Simulation summary

vdW-DF-C09 gives Sr2MgWSe6 (space group I4/m) an atomic volume of 25 Å³ per atom.
r2SCAN gives PbGe4Se3Te2 (space group No. 160) ((0001) in-plane biaxial strain of +1.2%) an atomic volume of 27 Å³ per atom.
SevenNet-0 (machine-learned potential) predicts that Ni2CoMn (space group No. 47) has an atomic volume of 11 Å³ per atom.
BLYP gives AgNiY2Mg (space group No. 65) ((100) in-plane biaxial strain of +3%) an atomic volume of 24 Å³ per atom.
PBE predicts that In5RhCe (space group No. 123) ((001) in-plane biaxial strain of -2.4%) has an atomic volume of 23 Å³ per atom.
rigid-ion Morse (force field) gives SnMg2SiO6 (space group No. 146) (-1.5% [0001] uniaxial strain) an atomic volume of 10 Å³ per atom.
revPBE predicts that Nb3W (space group No. 123) has an atomic volume of 18 Å³ per atom.
SevenNet-0 (machine-learned potential) predicts that ordered AlP0.4As0.6 (space group No. 160) has an atomic volume of 22 Å³ per atom.
MACE-MPA-0 (machine-learned potential) predicts that NbTaLu2O8 (space group No. 3) ((010) in-plane biaxial strain of +1.2%) has an atomic volume of 12 Å³ per atom.
GFN1-xTB (tight binding) predicts that Si4Ge3C (space group Pm) has an atomic volume of 20 Å³ per atom.
PET-MAD-S 1.6 (machine-learned potential) predicts that Al5GaP3As3 (space group No. 8) has an atomic volume of 22 Å³ per atom.
SevenNet-l3i5 (machine-learned potential) predicts that ordered Cd0.2Hg0.8Te (space group No. 44) has an atomic volume of 37 Å³ per atom.
PBEsol gives 1T-RhTe2 (space group No. 164) an atomic volume of 23 Å³ per atom. In experiments on RhTe2 (Pa-3), the volume is 22.27 Å³/atom (diffraction).
MEAM (force field) gives Ni6CoMn (space group No. 12) ((001) in-plane biaxial strain of -1%) an atomic volume of 11 Å³ per atom.
PBEsol gives double perovskite WCuBa2O6 an atomic volume of 13 Å³ per atom. When it is measured, the volume is 13.37 Å³/atom (diffraction).
r2SCAN gives CuAu-ordered In0.5Ga0.5P (space group No. 115) an atomic volume of 23 Å³ per atom.
RPBE predicts that MnRhNiSn (space group F-43m) has an atomic volume of 15 Å³ per atom.
PBE gives AlWCo6 (space group P-6m2) an atomic volume of 12 Å³ per atom.
PBE gives rhombohedral TiBaO3 (+2% [0001] uniaxial strain) an atomic volume of 14 Å³ per atom. In the lab, unstrained TiBaO3 (R3m) shows a volume of 12.84 Å³/atom (diffraction).
PET-MAD-S 1.6+D3(BJ) (machine-learned potential) predicts that SnBaO3 (space group No. 74) (-1.6% [001] uniaxial strain) has an atomic volume of 14 Å³ per atom. When unstrained SnBaO3 (Pm-3m) is measured, the volume is 13.87 Å³/atom (diffraction).
PBEsol predicts that Cd2AsCl (space group R3m) has an atomic volume of 29 Å³ per atom.
PBE gives Nb2Li16N8O (space group No. 148) ((0001) in-plane biaxial strain of +0.8%) an atomic volume of 10 Å³ per atom.
PBEsol gives monoclinic SnCu2S3 (-1.2% [010] uniaxial strain) an atomic volume of 19 Å³ per atom. Measurements on unstrained SnCu2S3 (Cc) find a volume of 20.06 Å³/atom (293 K, diffraction).
PBE+D3(BJ) predicts that AlB2N3 (space group No. 156) has an atomic volume of 10 Å³ per atom.
PBE predicts that Hg6S5Se (space group No. 156) has an atomic volume of 28 Å³ per atom.
GFN1-xTB (tight binding) gives Sn3SiGe2 (space group Imm2) (-1% biaxial strain in the (001) plane) an atomic volume of 28 Å³ per atom.
LDA predicts that ordered Ta0.5Nb0.5P (space group No. 7) ((001) in-plane biaxial strain of +0.75%) has an atomic volume of 15 Å³ per atom.
SevenNet-0 (machine-learned potential) gives Y2TbO4Cl (space group No. 123) an atomic volume of 17 Å³ per atom.
EAM (force field) predicts that Pb (space group No. 225) has an atomic volume of 30 Å³ per atom. In the lab, Pb (Fm-3m) shows a volume of 30.32 Å³/atom (diffraction).
PBEsol gives GaAl2BN4 (space group Pmm2) an atomic volume of 9 Å³ per atom.
PBE+D3(BJ) predicts that MoSnS4 (space group No. 11) ((001) in-plane biaxial strain of -1%) has an atomic volume of 20 Å³ per atom.
PBEsol predicts that AlCu2Ag (space group No. 160) (at 6 GPa) has an atomic volume of 13 Å³ per atom.